DFT results

Measurements on CdGa2Se4 (I-4) find a volume of 25.28 Å³/atom (diffraction). At the PET-OMAD-S (machine-learned potential) level, defect chalcopyrite CdGa2Se4 (I-4) shows an atomic volume of 25.3 Å^3/atom. At the PET-OMAD-S (machine-learned potential) level, AlBAs2 (P-4m2) (+2% biaxial strain in the (001) plane) shows an atomic volume of 18.5 Å^3/atom. According to LDA, CdMgGe2O6 (R3) has an atomic volume of 10.2 Å^3/atom. At the PBEsol level, ordered Si0.5Ge0.5 (P-6m2) shows an atomic volume of 21.2 Å^3/atom. At the LDA level, Sr2PI (R-3m) shows an atomic volume of 32.1 Å^3/atom. At the MACE-MPA-0 (machine-learned potential) level, NbTaVC3 (I4mm) shows an atomic volume of 10.7 Å^3/atom. Measurements on unstrained NaBr (Fm-3m) find a volume of 26.65 Å³/atom (305 K, diffraction). According to PBEsol, rock-salt sodium bromide (uniaxial [001] strain of -1%) has an atomic volume of 25.7 Å^3/atom. When AgBr (Fm-3m) at ambient pressure is measured, the volume is 24.07 Å³/atom (diffraction). According to PBE+D3(BJ), rock-salt AgBr (Fm-3m) (at 2 GPa) has an atomic volume of 23.0 Å^3/atom. In experiments on ZnO (P63mc), the volume is 11.90 Å³/atom (293 K, diffraction). According to PBE, rock-salt zinc(II) oxide has an atomic volume of 10.2 Å^3/atom. According to PBEsol, Cu2AgSb (P-6m2) has an atomic volume of 17.3 Å^3/atom. In experiments on Au2S (Pn-3m), the volume is 21.09 Å³/atom (diffraction). At the MACE-MPA-0 (machine-learned potential) level, Au2S (Pn-3m) shows an atomic volume of 25.1 Å^3/atom. At the PBEsol level, Nb2VCN2 (P-6m2) shows an atomic volume of 10.1 Å^3/atom. In the lab, unstrained ZnS (F-43m) shows a volume of 19.09 Å³/atom (diffraction). At the SevenNet-0 (machine-learned potential) level, zinc-blende ZnS (F-43m) ((001) biaxial strain, ε = +2.4%) shows an atomic volume of 20.6 Å^3/atom. At the PBE+D3(BJ) level, MgHgS2 (P-4m2) (-2% uniaxial strain along [001]) shows an atomic volume of 24.3 Å^3/atom. Experimentally, unstrained CaS (Fm-3m) has a volume of 23.03 Å³/atom (diffraction). According to PBEsol, B1 calcium sulphide ((111) biaxial strain, ε = -0.8%) has an atomic volume of 22.1 Å^3/atom. At the SevenNet-l3i5 (machine-learned potential) level, Ti2WTa (F-43m) shows an atomic volume of 17.0 Å^3/atom.